Simulation summary

At the r2SCAN meta-GGA level, Sr3Mn2O8 (R-3m) shows a mean atomic volume of 13.7 Å^3/atom. At the r²SCANh level, Na2Zn7Sn2As8 (P-4m2) shows a mean atomic volume of 22.2 Å^3/atom. According to r2SCAN meta-GGA, Sc17Ti4Ta4C21 (P-1) has a mean atomic volume of 13.3 Å^3/atom. In experiments on Na2MoO4 (Fd-3m), the volume is 13.50 Å³/atom (298 K, diffraction). According to r2SCAN meta-GGA, Na2MoO4 (Pnma) has a mean atomic volume of 15.2 Å^3/atom. According to r2SCAN meta-GGA, Ta2SbO6F3 (P-3c1) has a mean atomic volume of 14.0 Å^3/atom. At the r²SCAN+rVV10 level, GdHg8Zn7PSe8S7 (R3m) shows a mean atomic volume of 24.4 Å^3/atom. According to r2SCAN meta-GGA, Y2Si4N7 (Cm) has a mean atomic volume of 12.2 Å^3/atom. In the lab, Zn(OH)F (Pnma) shows a volume of 9.38 Å³/atom (diffraction). At the r2SCAN meta-GGA level, Zn(OH)F (Pnma) shows a mean atomic volume of 9.3 Å^3/atom.